Computed values

With r2SCAN meta-GGA, we obtain for Al₂SiO₅ in C2 an average volume per atom of 12.2 Å³/atom. Measurements on Al2SiO5 (P-1) find a volume of 9.13 Å³/atom (diffraction).
Calculations on CuV₈O₂₀ in P2/m with r2SCAN meta-GGA yield a shear modulus of 25 GPa and a Young's modulus E of 68 GPa.